DFT results

When a sheet of V2S3Se (on the lattice of Mo2S3Se) is calculated with HSEsol, the magnetic moment is 0.33 μB per atom. When CoPt₃Ge₄ [No. 6] is calculated with GGA-PBE, the shortest distance from Ge to its first shell of neighbours is 2.419 Å and the longest distance from Ge to its first shell of neighbours is 2.906 Å. We ran PBE+D3(BJ) on ordered Zr₀.₅Ti₀.₅Cl₄ [No. 3] and found that its density is 2.680 g/cm³, its mean distance to the nearest neighbour is 2.326 Å, its lattice constant a is 6.061 Å, its lattice constant b is 7.317 Å, its lattice constant c is 6.207 Å and its β of the conventional cell is 107.9 °. When Pb3SnNb2O9 [P4/mmm] is calculated with MACE-MPA-0 (machine-learned potential), the formation energy is -1.89 eV per atom. When La₂FeO₄ [No. 139] is calculated with AM05 (remark: doubtful: it includes the strain energy of another functional's geometry), the formation energy is -2.71 eV per atom. We ran GGA-PBEsol on B4 MgSe and found that its shear modulus (Hill average) is 14.43 GPa, its Young's modulus (Hill average) is 39.35 GPa, its elastic constant C11 is 69.12 GPa, its elastic constant C12 is 41.16 GPa and its elastic constant C13 is 35.81 GPa. We ran GFN1-xTB (tight binding) on 3C-SiC (remark: without LO-TO splitting) and found that its highest zone-center phonon is 687 cm⁻¹. As measured, it has a highest zone-centre phonon of 797.5 cm⁻¹ (3C (zinc blende), 292 K, FTIR reflectance). When La-123 (Ba₂LaCu₃O₇) ((001) biaxial strain, ε = -1%) is calculated with WC, the calculated band gap is 0.00 eV.